{"formula": "KAuGa3", "sg": "No. 107", "xc": "r2SCAN+rVV10", "density ρ [g/cc]": 6.93, "formation energy ΔE_cp relative to the most competing phases [meV atom⁻¹]": 32, "atomisation energy per atom [eV atom⁻¹]": 3.00, "density of states at the Fermi level [per eV per atom]": 0.36}
{"formula": "Ta5Mo4Co", "sg": "No. 123", "xc": "r²SCAN", "volume [Å³/atom]": 16.2}
{"formula": "Bi16O16(CO3)(SO3)7", "sg": "No. 1", "xc": "HSE06", "formation enthalpy [eV atom⁻¹]": -1.21}
{"formula": "SrAs2O6", "sg": "No. 162", "xc": "r²SCAN", "density ρ [g/cc]": 4.93, "formation energy ΔE_cp relative to the most competing phases [meV atom⁻¹]": -93, "atomisation energy per atom [eV atom⁻¹]": 4.66}
{"formula": "WSiO5", "sg": "No. 62", "xc": "r²SCAN", "net magnetization [μB/atom]": 0.00}
{"formula": "Ba2Ca(BO3)2", "sg": "No. 12", "xc": "HSE06", "volume [Å³/atom]": 13.9, "measured": "volume = 13.76 Å³/atom (diffraction)"}
{"formula": "Li2Al2SiO6", "sg": "No. 21", "xc": "HSE06", "net magnetization [μB/atom]": 0.00}
{"formula": "beta-SiC", "case": "interstitial Ag", "xc": "a hydrogen-like model (on r2SCAN's band mass)", "remark": "a hydrogen-like estimate", "donor CTL below the CB minimum [eV]": 0.04}
{"formula": "Ni5Ge2", "sg": "No. 185", "case": "interstitial He", "xc": "r²SCAN", "single-atom helium binding energy in the host [eV]": -2.45, "V(host + one He atom) − V(host) [Å3]": 7.2, "net spin moment change of the simulation cell after inserting one helium atom [Bohr magnetons]": 0.00}
{"formula": "Fe2CoB2", "sg": "P4/mbm", "case": "(211) surface", "xc": "r²SCAN", "surface energy σ [J/m²]": 2.67}
{"formula": "Bi2TiO5", "sg": "No. 36", "xc": "r2SCAN+rVV10", "density ρ [g/cc]": 7.54, "formation energy ΔE_cp relative to the most competing phases [meV atom⁻¹]": 32, "atomisation energy per atom [eV atom⁻¹]": 5.15}
{"formula": "LiMnVO4", "sg": "No. 63", "xc": "HSE06 (on a learned potential's structures, which DFT didn't relax again where its forces were small, with any size correction from that potential's own relaxations, and in HSE06's lattice)", "E_m (H_i, lowest-barrier path, HSE06) [eV]": 0.634}